DFT (PBEsol) gives low-temperature 2H-barium manganite (remark: doubtful: the gap is so narrow that the bands may be crossed or inverted) a calculated energy band gap of 0.11 eV.
SCAN gives GeSi₂ (space group I4̄m2) a calculated energy band gap of 0.76 eV.
PBE0@PBE predicts that sodium peroxide (NaO) (space group P6̄2m) (-0.8% (112̄0) biaxial strain) has a calculated energy band gap of 4.62 eV.
HSEsol predicts that Sr₂TiRuO₆ (space group P4/mmm) has a calculated energy band gap of 0.00 eV.
GW (G₀W₀@PBE) gives calcium hydride bromide (CaHBr) (space group P6₃/mmc) a calculated energy band gap of 5.34 eV.
DFT (PBE) predicts that Ga₃P₂As (space group P3m1) (pressure: 8 GPa) has a calculated energy band gap of 1.27 eV.
HSE06@PBE gives KYHg₂Cl₈ (space group Cm) a calculated energy band gap of 3.30 eV.
DFT (LDA) predicts that Fe₂Co₂PdNi₃ (space group Pmm2) (+4.5% shear, axes [100] and [010]) has a calculated energy band gap of 0.00 eV.
HSE03 gives LaLuAl₂O₆ (space group P3̄m1) (remark: doubtful) a calculated energy band gap of 4.00 eV.
hybrid DFT (HSE06) gives Sn₃SSe₅ (space group P3m1) a calculated energy band gap of 1.15 eV. Measurements on Sn3SSe5 (alloy, P-3m1) find an optical gap of 1.41 eV (300 K, piezoreflectance).
DFT (r2SCAN) predicts that TaNbMo2P4 (space group P3m1) has a calculated energy band gap of 0.00 eV.
AM05 predicts that rock-salt titanium mononitride (+0.75% (001) biaxial strain) has a calculated energy band gap of 0.00 eV. In experiments on unstrained TiN (rock-salt (B1), Fm-3m), the band gap is 0 eV (a metal, no gap).
GW (G₀W₀@PBE) predicts that ordered Cd₀.₅Zn₀.₅S₀.₅Se₀.₅ (space group Pmm2) has a calculated energy band gap of 1.62 eV. In the lab, Cd0.5Zn0.5S0.5Se0.5 (wurtzite, P63mc) shows a band gap of 2.45 eV (film, 300 K, optical transmission).
LAK gives Ti3SiO8 (space group C2/m) (+1.6% biaxial strain in the (001) plane) a calculated energy band gap of 1.90 eV.
revPBE predicts that Al₂PN (space group P4̄m2) (cell parameters taken from Ga₂PN) has a calculated energy band gap of 0.00 eV.
GW (G₀W₀@PBE) predicts that CsKHfF6 (space group P3m1) (on the lattice of CsRbHfF6) has a calculated energy band gap of 10.51 eV.